Simulation summary

Fe4NiO8Zn in #160 (double counting: following, kelvin: 600) was studied in PBEsol+DMFT at 600 K, paramagnetic, where its DMFT gap in the paramagnetic phase equals 4.4 eV, its largest dynamically screened local magnetic moment along a single axis in the paramagnetic phase (DMFT) equals 4.7 μB and its maximum DMFT instantaneous local moment √⟨m_z²⟩ equals 4.75 μB. When Ni0.5Zn0.5Fe2O4 (alloy, Fd-3m) is measured, the optical gap is 2.02 eV (ceramic, direct, sintered at 700 C). Within PBEsol+DMFT at 600 K with a fixed double counting, paramagnetic, N3RuSr3 in #176 (double counting: fixed, kelvin: 600) is found to have a DMFT gap in the paramagnetic phase of 0.0 eV, a largest dynamically screened local magnetic moment along a single axis in the paramagnetic phase (DMFT) of 0.9 μB and a maximum DMFT instantaneous local moment √⟨m_z²⟩ of 1.73 μB. Within PBEsol+DMFT at 600 K, paramagnetic, BaFeO8S2 in #2 (double counting: following, kelvin: 600) is found to have a DMFT gap in the paramagnetic phase of 4.3 eV, a largest dynamically screened local magnetic moment along a single axis in the paramagnetic phase (DMFT) of 3.9 μB and a maximum DMFT instantaneous local moment √⟨m_z²⟩ of 3.89 μB. Within PBEsol+DMFT at 600 K with no U on the anions, paramagnetic, F5K2Ni in #123 (double counting: following, kelvin: 600) is found to have a DMFT gap in the paramagnetic phase of 0.0 eV, a DMFT quasiparticle mass enhancement m*/mb of 2.9, a DMFT electronic specific heat coefficient per formula unit of 9.9 mJ/(mol K²), a largest dynamically screened local magnetic moment along a single axis in the paramagnetic phase (DMFT) of 0.8 μB and a maximum DMFT instantaneous local moment √⟨m_z²⟩ of 1.36 μB. Within PBEsol+DMFT at 600 K with a fixed double counting, paramagnetic, ClCo2La2 in #187 is found to have a DMFT gap in the paramagnetic phase of 0.0 eV, a DMFT quasiparticle mass enhancement m*/mb of 1.4, a DMFT electronic specific heat coefficient per formula unit of 18.4 mJ/(mol K²), a maximum DMFT instantaneous local moment √⟨m_z²⟩ of 1.49 μB and a largest dynamically screened local magnetic moment along a single axis in the paramagnetic phase (DMFT) of 0.3 μB. Within PBEsol+DMFT at 600 K with a fixed double counting, paramagnetic, MnOs3Ru in #63 (double counting: fixed, kelvin: 600) is found to have a DMFT gap in the paramagnetic phase of 0.0 eV, a DMFT quasiparticle mass enhancement m*/mb of 1.8, a DMFT electronic specific heat coefficient per formula unit of 18.9 mJ/(mol K²), a DMFT persistent local moment of 1.5 μB and a DMFT local moment μ_loc (instantaneous) of 2.61 μB. LaMn2Ni3 in #191 (double counting: fixed, kelvin: 600) was studied in PBEsol+DMFT at 600 K with a fixed double counting, paramagnetic, where its DMFT gap in the paramagnetic phase equals 0.0 eV, its largest dynamically screened local magnetic moment along a single axis in the paramagnetic phase (DMFT) equals 3.4 μB and its maximum DMFT instantaneous local moment √⟨m_z²⟩ equals 3.62 μB. Within PBEsol+DMFT at 300 K with a fixed double counting, paramagnetic, KMgFe4As4 in P4/mmm (double counting: fixed, kelvin: 300) is found to have a DMFT gap in the paramagnetic phase of 0.0 eV, a DMFT quasiparticle mass enhancement m*/mb of 2.6, a DMFT electronic specific heat coefficient per formula unit of 60.8 mJ/(mol K²), a largest dynamically screened local magnetic moment along a single axis in the paramagnetic phase (DMFT) of 0.7 μB and a maximum DMFT instantaneous local moment √⟨m_z²⟩ of 2.01 μB. Li4CoTiO6 in P2/m (u: 7.1, double counting: following, kelvin: 600) was studied in PBEsol+DMFT at 600 K with U = 7.1 eV, paramagnetic, where its DMFT gap in the paramagnetic phase equals 0.4 eV, its largest dynamically screened local magnetic moment along a single axis in the paramagnetic phase (DMFT) equals 1.0 μB and its maximum DMFT instantaneous local moment √⟨m_z²⟩ equals 1.54 μB. Within PBEsol+DMFT at 600 K with a fixed double counting, paramagnetic, AlMn3 in #4 (double counting: fixed, kelvin: 600) is found to have a DMFT gap in the paramagnetic phase of 0.0 eV, a largest dynamically screened local magnetic moment along a single axis in the paramagnetic phase (DMFT) of 3.2 μB and a maximum DMFT instantaneous local moment √⟨m_z²⟩ of 3.44 μB. Within PBEsol+DMFT at 600 K with U = 4.5 eV, paramagnetic, scacchite (Cl2Mn) in #166 (u: 4.5, double counting: following, kelvin: 600) is found to have a DMFT gap in the paramagnetic phase of 4.8 eV, a largest dynamically screened local magnetic moment along a single axis in the paramagnetic phase (DMFT) of 4.8 μB and a maximum DMFT instantaneous local moment √⟨m_z²⟩ of 4.86 μB. Within PBEsol+DMFT at 1200 K, paramagnetic, CaLa2O6V in #14 (double counting: following, kelvin: 1200) is found to have a DMFT gap in the paramagnetic phase of 0.8 eV, a largest dynamically screened local magnetic moment along a single axis in the paramagnetic phase (DMFT) of 1.0 μB and a maximum DMFT instantaneous local moment √⟨m_z²⟩ of 1.52 μB. Within PBEsol+DMFT at 600 K with J = 0.44 eV and a fixed double counting, paramagnetic, CoPt2Se4 in #227 (j: 0.44, double counting: fixed, kelvin: 600) is found to have a DMFT gap in the paramagnetic phase of 0.0 eV, a DMFT quasiparticle mass enhancement m*/mb of 1.5, a DMFT electronic specific heat coefficient per formula unit of 15.2 mJ/(mol K²), a largest dynamically screened local magnetic moment along a single axis in the paramagnetic phase (DMFT) of 0.4 μB and a maximum DMFT instantaneous local moment √⟨m_z²⟩ of 1.45 μB. Within PBEsol+DMFT at 600 K with a fixed double counting, paramagnetic, Co4N in #221 (double counting: fixed, kelvin: 600) is found to have a DMFT gap in the paramagnetic phase of 0.0 eV, a largest dynamically screened local magnetic moment along a single axis in the paramagnetic phase (DMFT) of 1.6 μB and a maximum DMFT instantaneous local moment √⟨m_z²⟩ of 1.90 μB. Within PBEsol+DMFT at 600 K, paramagnetic, LaNiO3 in #167 (double counting: following, kelvin: 600) is found to have a DMFT gap in the paramagnetic phase of 0.8 eV, a largest dynamically screened local magnetic moment along a single axis in the paramagnetic phase (DMFT) of 1.5 μB and a maximum DMFT instantaneous local moment √⟨m_z²⟩ of 1.71 μB. In the lab, LaNiO3 (R-3c) shows a band gap of 0 eV (a metal, no gap). Co9CuFe6 in #221 (double counting: fixed, kelvin: 600) was studied in PBEsol+DMFT at 600 K with a fixed double counting, paramagnetic, where its DMFT gap in the paramagnetic phase equals 0.0 eV, its largest dynamically screened local magnetic moment along a single axis in the paramagnetic phase (DMFT) equals 2.4 μB and its maximum DMFT instantaneous local moment √⟨m_z²⟩ equals 2.70 μB.